Simulation summary

Calculations on Hf3Mn2Ir [P-3m1, #164] with r2SCAN yield a theoretical energy gap of 0.0 eV. With r2SCAN, we obtain for Lu2Be2SiO7 [P-42_1m, #113] a theoretical energy gap of 5.6 eV. Calculations on Ba2ZnWO6 [R-3m, #166] with HSE06 yield a theoretical energy gap of 4.5 eV. With HSE06, we obtain for LiGaSe2 [I-42d, #122] a theoretical energy gap of 3.1 eV. Measurements on it find a band gap of 3.4 eV (powder, optical band gap). Calculations on pyrochlore Y2Ti2O7 with r2SCAN yield a theoretical energy gap of 3.3 eV. Calculations on Tl2HgSiTe4 [C222] with HSE06 yield a theoretical energy gap of 0.6 eV. With PBE, we obtain for LuYCl6 [C2, #5] a theoretical energy gap of 5.1 eV. With HSE06, we obtain for K3SiCl6 [P-1] a theoretical energy gap of 5.3 eV.